DFT results

We ran PBE0 on rhombohedral OsLaBa2O6 [R-3, no. 148] and found that its largest site-resolved magnetic moment is 1.44 Bohr magnetons, its saturation magnetisation μ_0M_s is 0.00 T and its FM stabilisation energy against the most favourable competing order is -30 meV per magnetic atom.
When rhombohedral MoVMg2O6 [R3, no. 146] is calculated with DFT-r2SCAN, the largest site-resolved magnetic moment is 1.35 Bohr magnetons and the FM stabilisation energy against the most favourable competing order is 11 meV per magnetic atom.
We ran DFT-r2SCAN on rhombohedral Mn3OC2N4 [R3m, no. 160] and found that its largest site-resolved magnetic moment is 4.11 Bohr magnetons, its saturation magnetisation μ_0M_s is 0.00 T and its FM stabilisation energy against the most favourable competing order is -135 meV per magnetic atom.
When Na2NpF6 [Immm] is calculated with DFT-r2SCAN (remark: the magnetic order is undecided), the largest site-resolved magnetic moment is 2.59 Bohr magnetons, the saturation magnetisation μ_0M_s is 0.28 T and the FM stabilisation energy against the most favourable competing order is 0.0 meV per magnetic atom.
We ran r2SCAN+rVV10 on Sc3US4 [R-3m] (remark: the magnetic order is undecided) and found that its largest site-resolved magnetic moment is 2.24 Bohr magnetons, its saturation magnetisation μ_0M_s is 0.21 T, its magnitude of the spin polarisation P at the Fermi energy is 24 % and its FM stabilisation energy against the most favourable competing order is 3 meV per magnetic atom.
We ran r2SCAN+U+rVV10 on LiMnBr3 [R3c] and found that its largest site-resolved magnetic moment is 4.53 Bohr magnetons, its saturation magnetisation μ_0M_s is 0.00 T and its FM stabilisation energy against the most favourable competing order is -24 meV per magnetic atom.
We ran r2SCAN+rVV10 on monoclinic CrIBr2 [C2/m, no. 12] (remark: the magnetic order is undecided) and found that its largest site-resolved magnetic moment is 2.88 Bohr magnetons, its saturation magnetisation μ_0M_s is 0.30 T and its FM stabilisation energy against the most favourable competing order is 0.0 meV per magnetic atom.
When orthorhombic AuYGd [Pnma, no. 62] is calculated with DFT-r2SCAN, the largest site-resolved magnetic moment is 7.16 Bohr magnetons, the saturation magnetisation μ_0M_s is 0.00 T, the magnitude of the spin polarisation P at the Fermi energy is 0.0 % and the FM stabilisation energy against the most favourable competing order is -27.8 meV per magnetic atom.
We ran DFT-r2SCAN on monoclinic NpAcO4 [P2_1/c, no. 14] (remark: the magnetic order is undecided) and found that its largest site-resolved magnetic moment is 1.73 Bohr magnetons, its saturation magnetisation μ_0M_s is 0.25 T and its FM stabilisation energy against the most favourable competing order is 0.0 meV per magnetic atom.
We ran r2SCAN+U on orthorhombic Mn2CuPbO6 [Cmmm, no. 65] and found that its largest site-resolved magnetic moment is 2.82 Bohr magnetons, its saturation magnetisation μ_0M_s is 0.53 T, its magnitude of the spin polarisation P at the Fermi energy is 99 % and its FM stabilisation energy against the most favourable competing order is -39 meV per magnetic atom.
We ran DFT-r2SCAN on hexagonal HgCmF5 [P6_3/mmc, no. 194] (remark: the magnetic order is undecided) and found that its largest site-resolved magnetic moment is 6.47 Bohr magnetons, its saturation magnetisation μ_0M_s is 0.85 T and its FM stabilisation energy against the most favourable competing order is 0.0 meV per magnetic atom.
When monoclinic Mn3Ca2O8 [C2/m, no. 12] is calculated with DFT-r2SCAN, the largest site-resolved magnetic moment is 2.51 Bohr magnetons, the saturation magnetisation μ_0M_s is 0.00 T and the FM stabilisation energy against the most favourable competing order is -11 meV per magnetic atom. As measured, Mn3Ca2O8 (C2/m) has an ordered moment of 2.5 μB (for Mn, give or take 0.2, the larger of two Mn sites' moments, at 4 K, by neutron diffraction, on a powder).
When Mg3CrSe4 [Pm-3m] is calculated with DFT-r2SCAN, the largest site-resolved magnetic moment is 3.72 Bohr magnetons, the saturation magnetisation μ_0M_s is 0.29 T, the magnitude of the spin polarisation P at the Fermi energy is 100 % and the FM stabilisation energy against the most favourable competing order is 100 meV per magnetic atom.
We ran DFT-r2SCAN on Gd2Bi [I4/mmm] and found that its largest site-resolved magnetic moment is 7.68 Bohr magnetons, its saturation magnetisation μ_0M_s is 2.04 T, its magnitude of the spin polarisation P at the Fermi energy is 23 % and its FM stabilisation energy against the most favourable competing order is 68 meV per magnetic atom.
We ran r2SCAN+U on LiU2O6 [R3] (remark: the magnetic order is undecided) and found that its largest site-resolved magnetic moment is 0.90 Bohr magnetons, its saturation magnetisation μ_0M_s is 0.09 T and its FM stabilisation energy against the most favourable competing order is -0.1 meV per magnetic atom.
When monoclinic NiCuAgF6 [Pc, no. 7] is calculated with r2SCAN+U, the largest site-resolved magnetic moment is 1.64 Bohr magnetons, the saturation magnetisation μ_0M_s is 0.00 T, the magnitude of the spin polarisation P at the Fermi energy is 100 % and the FM stabilisation energy against the most favourable competing order is -170.4 meV per magnetic atom.
We ran r2SCAN+U on orthorhombic NiTl3Cl5 [Cmcm, no. 63] and found that its largest site-resolved magnetic moment is 1.65 Bohr magnetons, its saturation magnetisation μ_0M_s is 0.00 T and its FM stabilisation energy against the most favourable competing order is -7.2 meV per magnetic atom.
We ran DFT-PBE on tetragonal Mn2Li4As3 [I4/mmm, no. 139] and found that its largest site-resolved magnetic moment is 3.37 Bohr magnetons, its saturation magnetisation μ_0M_s is 0.00 T, its magnitude of the spin polarisation P at the Fermi energy is 0.0 % and its FM stabilisation energy against the most favourable competing order is -325 meV per magnetic atom.
We ran r2SCAN+rVV10 on triclinic MnCuOF2 [P-1, no. 2] and found that its largest site-resolved magnetic moment is 3.93 Bohr magnetons, its saturation magnetisation μ_0M_s is 0.80 T and its FM stabilisation energy against the most favourable competing order is 4 meV per magnetic atom.
We ran DFT-PBE on monoclinic HfCrScO5 [Cc, no. 9] and found that its largest site-resolved magnetic moment is 2.25 Bohr magnetons, its saturation magnetisation μ_0M_s is 0.00 T and its FM stabilisation energy against the most favourable competing order is -8.8 meV per magnetic atom.
We ran DFT-PBE on wolframite-type FeVO4 [P2/c] and found that its largest site-resolved magnetic moment is 3.52 Bohr magnetons, its saturation magnetisation μ_0M_s is 0.00 T and its FM stabilisation energy against the most favourable competing order is -64.5 meV per magnetic atom. Experimentally, FeVO4 (P-1) has an ordered moment of 4.51 μB (for Fe, the largest of three sites, along the ellipse's major axis, at 2 K, by neutron diffraction).
We ran r2SCAN+U+rVV10 on triclinic MnTlO2 [P-1, no. 2] and found that its largest site-resolved magnetic moment is 3.29 Bohr magnetons, its saturation magnetisation μ_0M_s is 0.00 T and its FM stabilisation energy against the most favourable competing order is -41 meV per magnetic atom.
We ran r2SCAN+U+rVV10 on Rb2V2HCl5 [Amm2] and found that its largest site-resolved magnetic moment is 1.94 Bohr magnetons and its saturation magnetisation μ_0M_s is 0.00 T.
When layered double perovskite Co2LaBaO6 is calculated with DFT-r2SCAN, the largest site-resolved magnetic moment is 1.99 Bohr magnetons, the saturation magnetisation μ_0M_s is 0.48 T and the magnitude of the spin polarisation P at the Fermi energy is 44 %. In experiments on it, the saturation moment per atom is 0.3 μB (5 K, SQUID magnetometry).